Calculated properties

formula, symmetry, system, functional, remark, mean atomic volume [Å³/atom], experimental value
Ba₂N₂Cl, "C2/c, #15", -, DFT-r2SCAN, -, 23.7, -
LiAg2Al, Fm-3m, -, WC, -, 15.4, volume 15.74 Å³/atom (diffraction)
orthorhombic bismuth sulfide, -, -, PET-OMat-S+D3(BJ) (machine-learned potential), -, 24.2, volume 25.35 Å³/atom (diffraction)
MgY2Co2, Immm, at 1.5 GPa, HISS, doubtful: it relaxed to a cell whose proportions differ from the given one's by over 8%, 19.2, -
CaSrGe₂Se₄, "P2/m, #10", +1.2% biaxial strain parallel to (001), PET-OMat-S (machine-learned potential), -, 26.5, -
AgLi2LaP2, P-3m1, -, DFT-HSE06, -, 18.1, -
Ni₂TiHfGe₄, "P4mm, #99", at p = 10 GPa, DFT-r2SCAN, -, 14.2, -
SnPd₂Ti, "P4/mmm, #123", -, PET-OMAD-S (machine-learned potential), -, 16.6, -
CoMnCr4Se8, F-43m, -, DFT-HSE06, not the ground state, 21.4, -
ordered Mg₀.₅Zn₀.₅S, "R3m, #160", -1.5% biaxial strain parallel to (0001), DFT-r2SCAN, -, 20.6, -
CuYOSe, "P4/nmm, #129", at p = 2.5 GPa, DFT-PBEsol, -, 15.4, -
MgLi₂Cl₄, "Cmmm, #65", -, DFT-PBEsol, -, 19.1, -
Nb4GaGeC2, P-6m2, -, DFT-PBEsol, -, 14.1, -
Ga₂TeS₄, "C2/m, #12", -, rVV10, -, 24.2, -
Rh₂NbW₅, "P4̄m2, #115", -, r2SCAN-L, -, 15.9, -
Ga₂CuPd₃, "P4/mmm, #123", -, r2SCAN-L, -, 14.3, -
PtZnScMg, "P4mm, #99", -, rSCAN, -, 17.4, -
Zn₄VTi, "P4/mmm, #123", -, rev-vdW-DF2, -, 14.2, -
Hf6Al3CN2, C2/m, -, AM05, -, 15.7, -
RuMnYP₂, "I4̄m2, #119", -, DFT-PBEsol, -, 14.6, -
dicobalt boride, "C2/m, #12", -, DFT-HSE06, doubtful, 9.4, Co2B (I4/mcm): volume 8.85 Å³/atom (diffraction)
GaPtNiCa₂, "Imm2, #44", at p = 1.5 GPa, r2SCAN+rVV10, -, 19.5, -
InCuSiO₄, "Imma, #74", -, MACE-MPA-0 (machine-learned potential), -, 11.6, -
MgCs₂C₂O₆, "R3̄m, #166", -, DFT-PBEsol, doubtful: it relaxed to a cell whose proportions differ from the given one's by over 8%, 15.4, -
Ge4SnSSe4, R3m, -, SOGGA11, -, 21.2, -
Al₄AgMg, "C2/m, #12", -, MACE-MPA-0 (machine-learned potential), -, 17.4, -
Sc4Zn3AgSn4, Imm2, -, N12, -, 19.5, -
GaAl₃Cd₄As₄O₄, "P1, #1", -, DFT-HSE06, -, 19.0, -
GaScAg₂SSe₃, "P1, #1", -, DFT-HSE06, -, 25.6, -
ScGeSbSe4, R3m, -, DFT (LDA), -, 23.3, -
beryllium sulfide, "P4₂/mnm, #136", -, DFT-r2SCAN, -, 15.1, -
Au₂BaP₄, "I4/mmm, #139", -, BEEF-vdW, -, 22.6, "Au2BaP4 (Fddd): volume 22.54 Å³/atom (293 K, diffraction)"